Computed values

## orthorhombic hafnium molybdenum cobalt silicide (HfMoCo2Si2) (Pmn21), keeping the TiMoCo2Si2 lattice
GGA-PBEsol results
calculated band gap: 0.00 eV

## RuIr (R-3m), +2.4% shear strain between [0001] and [1-100]
LAK results
density of states within about 0.2 eV of the Fermi level: 0.920 states/eV per atom
mean Fermi velocity: 6.900 10⁵ m/s
energy relative to the unstrained cell: 5.134 meV/atom
shear stress: 4.746 GPa

## cubic sodium platinum hydride (Na2PtH6) (Fm-3m)
MACE-MPA-0 (machine-learned potential) results
bulk modulus: 34 GPa

## cubic CaRuO3
GGA-PBE results
density of states at the Fermi level: 0.389 states/eV per atom
spin polarisation near the Fermi level: -8.79 %
largest spin moment on one atom: 1.388 μB

## Cd3S2Te (C2/m)
GGA-PBEsol results
density of states within about 0.4 eV of the Fermi level: 0.151 states/eV per atom

## Ti2SSe3 (P3m1)
DFT-LDA results
density of states within about 0.2 eV of the Fermi level: 0.308 states/eV per atom

## fcc YH3, -1.2% (001) biaxial strain
r2SCAN meta-GGA results
volume: 8.6 Å³/atom
experimental value: unstrained YH3 (P-3c1): volume = 9.57 Å³/atom (diffraction)

## orthorhombic zirconium titanium oxide (Zr3TiO8) (Amm2), at a pressure of 4 GPa
r2SCAN meta-GGA results
lattice constant a: 3.540 Å
lattice constant b: 7.051 Å
lattice constant c: 10.34 Å
density: 5.786 g/cm³
mean distance to the nearest neighbour: 2.007 Å
shortest distance from O to its first shell of neighbours: 1.937 Å

## rhombohedral S3 Sb2 (R-3m)
HSE06 hybrid DFT results
calculated smallest direct gap: 0.555 eV
experimental value: S3 Sb2 (Pnma): smallest direct gap = 1.72 eV (single crystal, direct, optical absorption)

## NaLiC2 (Imm2), +1% biaxial strain in the (010) plane
PBE+D4 results
volume: 15.5 Å³/atom

## trigonal indium gallium phosphide (InGaP2) (P3m1)
GGA-PBE results
volume: 23.6 Å³/atom

## rhombohedral C1 Hf2 Si1 (R-3m), at a pressure of 2 GPa
GGA-PBEsol results
volume: 15.0 Å³/atom